Simulation summary

Compound, Space group, expt., Functional, Remark, E_form [eV/atom]
ZrCuRbSe₃, "Cmcm, orthorhombic", -, r²SCAN, -, -1.3
bismuth oxyselenide, "I4/mmm, tetragonal", "formation enthalpy -438 kJ/mol (give or take 0.035, at 298 K, from decomposition pressures)", rVV10, -, -1.1
rock salt lithium fluoride, -, "formation enthalpy -616 kJ/mol, or -3.19 eV/atom (298.15 K)", BEEF-vdW, -, -3.1
Re2O7, P212121, formation enthalpy -1250 kJ/mol (298 K), PBE+D3, D3 may have made this false, -1.6